Computed values

DFT-PBE predicts that a 2D sheet of CrSnTe₃ has an electron affinity χ of 4.60 eV. DFT-PBEsol predicts that a (110)-oriented surface of PtSnTe₄ in Imma, orthorhombic (8.5 Å thin film) has an E_surf of 0.32 J m⁻². DFT-PBE predicts that AlGaSbAs in I2₁2₁2₁, orthorhombic has an incompressibility of 55 GPa. DFT (LDA) predicts that a (10-10)-oriented surface of tungsten mononitride in P6₃mc, hexagonal (10.0 Å thin film) has an E_surf of 1.52 J m⁻². MACE-MPA-0 (machine-learned potential) predicts that a V_Sn⁰ center in SnCdPAs in R3m, rhombohedral (vs. pure elements, 28 atoms/cell) has an energy of formation of 1.20 eV. DFT (LDA) predicts that MoHfCN in P3m1, trigonal has an elastic modulus C13 of 135.1 GPa, an elastic modulus C33 of 809.6 GPa and an elastic modulus C44 of 160.2 GPa. DFT (r2SCAN) gives SrCaZrRuO6 in I-4 (remark: doubtful: it includes the strain energy of another functional's geometry) a heat of formation of -2.79 eV atom⁻¹. DFT (r2SCAN) gives Zn₂MgO₃ in P3m1, trigonal a theoretical maximum bandgap in the neighbourhood of the Fermi energy of 1.690 eV and a theoretical HOMO-LUMO gap of 1.690 eV. In the lab, Zn2MgO3 (alloy, P63mc) shows a band gap of 3.99 eV (film, optical transmission). DFT-PBEsol gives ZrCdAu₆Se₄S₂ in P1, triclinic an average distance between S and its 3 nearest neighbours of 2.464 Å. PBE+D3(BJ) gives a sheet of HfSnS2Te2 in Pm (1 layer) a heat of formation of -0.65 eV atom⁻¹. DFT (r2SCAN) predicts that the (110) surface of Mo in Im-3m (13.4 Å film) has a N(E) within ~0.2 eV of EF of 0.733 states/eV per atom. DFT-PBE predicts that a 2D sheet of monoclinic molybdenum ditelluride (1-layer-thick film) (remark: doubtful) has a N(E) within ~0.2 eV of EF of 0.250 states/eV per atom. DFT (r2SCAN) predicts that a (100)-oriented surface of Ga₆P₃Sb₂As in C2, monoclinic (12.3 Å thin film) has a mean distance to the closest neighbouring atom of 2.411 Å, a slab thickness d between the centres of the outermost atoms of 10.94 Å and a minimum interatomic distance of 2.326 Å. DFT-PBE predicts that a Si_Ga center in GaInCu₂O₄ in P-3m1, trigonal (substitution level 1/4) has a substitutional energy of -0.24 eV. HSE06@PBE predicts that a 2D sheet of ZrHf₃S₄Se₄ in P3m1, trigonal (2L) (remark: doubtful) has an IP of 6.16 eV. DFT-PBEsol predicts that a (10-10)-oriented surface of Pd₃Ir in P-3m1, trigonal (9.4 Å thin film) has a N(E) within ~0.2 eV of EF of 1.676 states/eV per atom. DFT (r2SCAN) gives a V_Ga⁰ center (site 2 of 2) in AlGa₂ScO₆ in Cm, monoclinic (vs. pure elements, 30 atoms/cell) (remark: doubtful: it includes the strain energy of another functional's geometry) an energy of formation of 9.23 eV. DFT-PBE gives a (10-10)-oriented surface of AlInCu₂O₄ in P-3m1, trigonal (13.5 Å thin film) a theoretical smallest direct gap of 0.713 eV. DFT (LDA) gives a 2D sheet of ordered GaTe₀.₅Se₀.₅ in R3m, rhombohedral (2L) (remark: doubtful) an IP of 4.98 eV. WC gives wurtzite GaN in P63mc a volume of 11.8 Å³/atom. In experiments on it, the volume is 11.52 Å³/atom (diffraction). DFT (LDA) predicts that a sheet of Pb2SnGeS4 in Pm (1 layer) (remark: doubtful) has an IP of 3.93 eV. DFT-PBEsol gives the (001) surface of IrCoGe2 in P21 (14.4 Å film) a vacuum work function of 4.72 eV. DFT-PBEsol predicts that Ta3N5 in Cmcm has a volume of 12.7 Å³/atom. In the lab, Ta3N5 (Cmcm) shows a volume of 12.82 Å³/atom (diffraction). r²SCAN+SOC gives W substituting for Mo (site 1 of 2) in MoN in P63/mmc (1 in 16) (remark: doubtful: it includes the strain energy of another functional's geometry) a substitutional energy of 0.23 eV. DFT-PBE predicts that In2GaAl2P5 in R3m has a heat of formation of -0.41 eV atom⁻¹. rev-vdW-DF2 predicts that a neutral Mo vacancy (site 4 of 4) in Mo4SSe7 in P3m1 (36-atom cell, from the pure elements) has an energy of formation of 5.48 eV. DFT-PBE gives SnHf₃Ge₂Si₂O₁₆ in P1, triclinic an average electron effective mass of 1.22 m₀. DFT-PBEsol gives a V_Sb⁰ center (next to 3 Al and 1 Ga) in AlGaInSb₃ in P3m1, trigonal (vs. pure elements, 24 atoms/cell) an energy of formation of 2.98 eV. DFT-PBEsol predicts that a (11-20)-oriented surface of Ti₂CO in R-3m, rhombohedral (7.5 Å thin film) has an E_surf of 2.90 J m⁻². DFT-PBEsol gives Al₄Bi₂ScLaO₁₂ in P-42m, tetragonal an average electron effective mass of 0.43 m₀. RPBE predicts that a Fᵢ⁰ center in VZrF₆ in I4/mmm, tetragonal (vs. pure elements, 32 atoms/cell) (remark: doubtful: it includes the strain energy of another functional's geometry) has an energy of formation of -2.95 eV. PET-OMat-S (machine-learned potential) predicts that Mo₃NbTa₄C₆ in Pm, monoclinic has a heat of formation of -0.41 eV atom⁻¹.